compound & space group & method & remark & total magnetic moment per atom [Bohr magnetons per atom] & measured \\
\hline
Na$_{7}$NbSiS$_{8}$ & P-4 & r2SCAN meta-GGA & - & 0.00 & - \\
Tl3NbS4 & I-43m & r2SCAN meta-GGA & - & 0.00 & - \\
Cs2Mn3Se4 & Ibam & r2SCAN+rVV10 & - & 0.00 & - \\
NaFe$_{2}$O$_{4}$ & P-1 & r2SCAN meta-GGA & - & 0.00 & - \\
ThCo$_{3}$Cu$_{2}$ & R3m & r2SCAN meta-GGA & - & 0.00 & - \\
cubic perovskite CsCaCl$_{3}$ & - & r2SCAN meta-GGA & - & 0.00 & - \\
BiSb$_{3}$Cl$_{2}$ & Pnma & HSEsol & - & 0.00 & - \\
Li$_{2}$Fe$_{2}$(PO$_{4}$)(P$_{2}$O$_{7}$) & P1 & r2SCAN+U & - & 0.00 & - \\
Ir3SeBr7 & P3m1 & r2SCAN+rVV10 & - & 0.00 & - \\
KLiMn$_{2}$O$_{5}$ & P1 & r2SCAN+U & the magnetic order is undecided & 0.67 & - \\
PrNiGe$_{2}$ & Cmcm & DFT (PBE) & 4f moments left out & 0.00 & saturation moment per atom = 0.6375 μB (along b, 5 K, SQUID magnetometry at 5 T along the easy b axis) \\
YTh2SiN5 & Pna21 & r2SCAN meta-GGA & - & 0.00 & - \\
MoFeSi & Pnma & r2SCAN meta-GGA & - & 0.00 & - \\
TbCoBeSi & Cmcm & DFT (PBE) & 4f moments left out & 0.00 & - \\
Cr$_{2}$CoAl$_{2}$Si$_{4}$ & I4/mmm & r2SCAN meta-GGA & - & 0.11 & - \\
BiTeF & P3m1 & r2SCAN+rVV10 & - & 0.00 & - \\
SbB$_{3}$S$_{6}$ & Cc & r2SCAN meta-GGA & - & 0.00 & - \\
UNi$_{2}$Sn & Fm-3m & r2SCAN meta-GGA & - & 0.00 & - \\
CuZr$_{3}$S$_{6}$ & R-3 & r2SCAN meta-GGA & - & 0.00 & - \\
KMnO2 & Pmn21 & r2SCAN+U+rVV10 & - & 0.00 & - \\
monoclinic protactinium tantalum oxide (PaTaO₅) & C2/c, No. 15 & r2SCAN meta-GGA & - & 0.00 & - \\
LiCu$_{5}$Si$_{2}$ & Amm2 & r2SCAN meta-GGA & - & 0.00 & - \\
BaSi$_{6}$ & Cmcm & r2SCAN meta-GGA & - & 0.00 & - \\
Lu$_{3}$ScO$_{6}$ & R-3 & r2SCAN meta-GGA & - & 0.00 & - \\
EuMg$_{2}$Sb$_{2}$ & P-3m1 & DFT (PBE) & - & 1.40 & saturation moment per atom = 1.4 μB (trigonal CaAl2Si2-type, single crystal, in a saturating field, 1.8 K, isothermal magnetization up to 5.5 T) \\
Hf$_{2}$Zr$_{3}$PbSb$_{3}$ & Cmcm & r2SCAN+rVV10 & - & 0.00 & - \\
Ca$_{3}$RhO$_{6}$ & P2$_{1}$/c & r2SCAN meta-GGA & - & 0.00 & - \\
K3AlAs2O6 & P-3m1 & r2SCAN meta-GGA & - & 0.00 & - \\
AlSbO$_{4}$ & P2$_{1}$2$_{1}$2 & r2SCAN meta-GGA & - & 0.00 & - \\
MoNCl & Pmmn & r2SCAN+D4 & - & 0.00 & - \\
InAlSe$_{3}$ & R3m & r2SCAN+rVV10 & - & 0.00 & - \\
Mg$_{2}$Pt & P-3m1 & DFT (PBE) & - & 0.00 & - \\